We ran BEEF-vdW on monoclinic Pt2Sn3 in P2_1/m and found that its mean atomic volume is 24.1 Å³/atom. Experimentally, Pt2Sn3 (P63/mmc) has a volume of 21.08 Å³/atom (diffraction).
We ran PET-OMat-S (machine-learned potential) on tetragonal CaCuZn2Se4 in I-42m and found that its incompressibility is 49 GPa.
We ran MACE-MPA-0 (machine-learned potential) on tetragonal Ta5WCo4 in P4/mmm and found that its mean atomic volume is 14.8 Å³/atom.
When tetragonal Pb3O4 (-1.2% uniaxial deformation along [110]) is calculated with r²SCAN, the unit-cell parameter a is 8.859 Å, the unit-cell edge length c is 6.664 Å, the crystallographic density D_x is 8.708 g/cc, the average nearest-neighbor distance is 2.193 Å, the shortest Pb–neighbor distance in the first coordination shell is 2.145 Å and the maximum first-shell Pb–neighbour separation r_max is 2.338 Å. As measured, unstrained Pb3O4 (minium, P42/mbc) has a density of 9100 kg/m³, or 9.1 g/cm³. As measured, unstrained Pb3O4 (tetragonal, P42/mbc) has a = 8.815, c = 6.563 Å.
When rhombohedral BaBi2Al2O7 in R32 (-3% uniaxial deformation along [0001]) is calculated with r²SCAN-L, the mean atomic volume is 17.3 Å³/atom.
We ran revM11 on monoclinic ordered AgAl0.5In0.5O2 in P2/m and found that its calculated minimum direct band gap is 8.123 eV.
We ran PBEsol on 4H-SiC in P63mc (started as P63mc (form 1)) and found that its total energy with respect to the R3m structure is -0.99 meV atom⁻¹.
When cubic BiTlF6 in Fm-3m is calculated with r²SCAN, the direction-averaged hole mass m_h (harmonic mean) is 0.746 mₑ.
We ran PET-MAD-S 1.6 (machine-learned potential) on Pb5SiC4 in Cm and found that its mean atomic volume is 24.2 Å³/atom.
We ran HSE06 on orthorhombic Ba2HfOS3 in Immm and found that its mean atomic volume is 24.0 Å³/atom.
When hexagonal Li2Ba2SbBi in P-6m2 is calculated with HSE06, the ΔE_f is -1.05 eV per atom.
When cubic Ba2TlSbO6 in Fm-3m ((001)-plane biaxial strain: -4.5%, cell clamped out of plane) is calculated with PBEsol+D3(BJ), the calculated E_gap is 0.54 eV.
When rhombohedral CaZnSeTe in R3m is calculated with HSE06, the calculated minimum direct band gap is 1.129 eV.
When La2MnCo3P4 in P-4m2 (on the lattice of La2MnIr3P4) is calculated with r²SCAN+SOC, the total magnetic moment per atom is 0.47 μ_B/atom.
When monoclinic Cd6S2SeTe3 in Cm ((001)-plane biaxial strain: +2%, cell clamped out of plane) is calculated with HSE06, the calculated minimum direct band gap is 1.200 eV.
We ran SevenNet-0 (machine-learned potential) on rhombohedral ScTi2NiO6 in R3 and found that its shear modulus (VRH average) is 57.11 GPa, its Hill Young's modulus E_H is 153.3 GPa, its elastic stiffness coefficient c11 is 253.5 GPa, its elastic stiffness coefficient c12 is 138.6 GPa, its elastic stiffness coefficient c13 is 118.9 GPa and its elastic stiffness coefficient c33 is 208.0 GPa.
When monoclinic Sr2ZrBiO6 in P2_1/c (+0.75% uniaxial deformation along [010]) is calculated with r²SCAN, the electronic DOS in a window of about ±0.4 eV centered on the Fermi energy is 0.206 states/eV per atom, the strain energy is 0.382 meV atom⁻¹ and the uniaxial stress (tension positive) is 1.267 GPa.
We ran AM05 on trigonal PtNi8CuSn2 in P3m1 and found that its calculated E_gap is 0.00 eV.
We ran HSE06 on trigonal NaBa3Ta2O9 in P-3m1 (shear strain of +1.8% between the [1-100] and [11-20] directions) and found that its electronic DOS in a window of about ±0.4 eV centered on the Fermi energy is 0.499 states/eV per atom, its strain energy is 0.796 meV atom⁻¹ and its shear stress is 0.999 GPa.
When LuAlH6 in R-3m (at 4 GPa) is calculated with DD-r²SCANH, the calculated E_gap is 3.38 eV.
When tetragonal Sr2PdLi in P4/mmm is calculated with vdW-DF2, the incompressibility is 23 GPa.
When rhombohedral AuScO2 in R-3m (lattice fixed to that of AgScO2) is calculated with r²SCAN, the calculated E_gap is 1.90 eV.
When C3S8 in P-1 (at 4.5 GPa) is calculated with r²SCAN+rVV10, the mean atomic volume is 17.1 Å³/atom. Experimentally, C3S8 (P-1) at ambient pressure has a volume of 20.98 Å³/atom (diffraction).
We ran PBEsol on monoclinic ordered CsPt2Se0.5S2.5 in Cm and found that its calculated minimum direct band gap is 1.201 eV.